DFT results

AlBN2 (space group Pmc21), -3.6% biaxial strain in the (100) plane, other dimensions held | PET-OMat-S (machine-learned potential) | E_strain 48.72 meV/atom | mean biaxial stress (tension positive) -28.54 GPa
orpiment (As2S3) (space group P2_1/c) | HSE06+D3(BJ) | theoretical minimum vertical band gap 3.017 eV; vs measured: As2S3 (phase not stated): smallest direct gap = 2.9 eV (single crystal, optical absorption and reflectivity)
tetragonal MgScHf (space group I4mm) | DFT-r2SCAN | volume 22.9 A^3/atom
orthorhombic V2Co (space group Fmmm) | PET-OMat-S (machine-learned potential) (remark: doubtful: it relaxed to a cell whose proportions differ from the given one's by over 8%) | lowest Γ-point phonon frequency excluding acoustic modes (imaginary reported as negative) 142.7 cm^-1
hcp Hf | rMS-RPBEl | (ρλ)_ab 14.93 10⁻¹⁶ Ω m² | c-axis resistivity scaling figure of merit (ρ0λ) 11.62 10⁻¹⁶ Ω m²
hexagonal YFI2 (space group P6_3/mmc), +3% (11-20) biaxial strain | vdW-DF | volume 31.3 A^3/atom
HfS2Br2 (space group P-1) | DFT-r2SCAN (remark: doubtful: it includes the strain energy of another functional's geometry) | formation enthalpy -1.42 eV atom⁻¹
tetragonal TiMoGe (space group I4/mmm) | DFT-HSE06 | electronic DOS in a window of about ±0.2 eV centered on the Fermi energy 0.507 states/eV per atom
monoclinic La2AgZn3 (space group Cm) | SG4 | electronic DOS in a window of about ±0.2 eV centered on the Fermi energy 0.851 states/eV per atom
trigonal InGa3P3Sb (space group P3m1), at 3 GPa | DFT-r2SCAN | volume 22.8 A^3/atom
rhombohedral K3LuBr6 (space group R3) | rSCAN (remark: doubtful: it includes the strain energy of another functional's geometry) | formation enthalpy -2.13 eV atom⁻¹
cubic AgIn2 (space group Fm-3m) | DFT (LDA) | volume 22.5 A^3/atom; vs measured: AgIn2 (I4/mcm): volume = 22.17 Å³/atom (diffraction)
monoclinic CaBa4Se3S2 (space group Cm), at the lattice parameters of CaPb4Se3S2 | sX-LDA | theoretical minimum vertical band gap 2.097 eV
orthorhombic FeAl (space group Cmcm) | DFT-r2SCAN | volume 13.0 A^3/atom; vs measured: FeAl (Pm-3m): volume = 12.32 Å³/atom (diffraction)
orthorhombic Ta5Mo3 (space group Cmmm) | SevenNet-0 (machine-learned potential) | formation enthalpy -0.18 eV atom⁻¹
orthorhombic Ru3CN2 (space group Amm2), at the lattice parameters of Ta3CN2 | LAK | electronic DOS in a window of about ±0.2 eV centered on the Fermi energy 0.651 states/eV per atom
monoclinic Ba3LaO4 (space group C2/m), -4.5% (001) biaxial strain | HISS | electronic DOS in a window of about ±0.2 eV centered on the Fermi energy 0.211 states/eV per atom | E_strain 46.70 meV/atom | mean biaxial stress (tension positive) -8.960 GPa
orthorhombic HfZrO4 (space group Pmmn), +0.75% shear, axes [010] and [100] | optB88-vdW | theoretical bandgap energy 4.22 eV
cubic CsAlH4 (space group F-43m) | DFT (LDA) | effective mass of electrons 0.66 m₀
tetragonal LaIrSiO (space group P4/nmm) | DFT (LDA) | electronic DOS in a window of about ±0.2 eV centered on the Fermi energy 0.201 states/eV per atom
trigonal GaAl3N3As (space group P3m1) | DFT-HSE06 | lowest Γ-point phonon frequency excluding acoustic modes (imaginary reported as negative) 68.61 cm^-1
orthorhombic Li5NBr2 (space group Immm), at 12 GPa | r²SCAN+D4 | lowest Γ-point phonon frequency excluding acoustic modes (imaginary reported as negative) 106.6 cm^-1 | mean electronic dielectric constant ε∞ 3.858 | polarization-averaged long-wavelength refractive index 1.964
monoclinic K3RbGe2As4 (space group Cm) | DFT-HSE06 | highest Gamma-point phonon wavenumber of the calculated cell 277.4 cm^-1 | Rb2GeAs2–K2GeAs2 mixing energy (Ibam endmembers as reference) 2.373 meV/atom
rhombohedral MoS2, +3% strain along [11-20], no Poisson relaxation | SevenNet-0+D3(BJ) (machine-learned potential) (remark: without LO-TO splitting) | highest optical phonon frequency at Γ 424 cm^-1; vs measured: unstrained MoS2 (P63/mmc): highest zone-centre phonon = 470 cm⁻¹ (300 K, infrared reflectivity)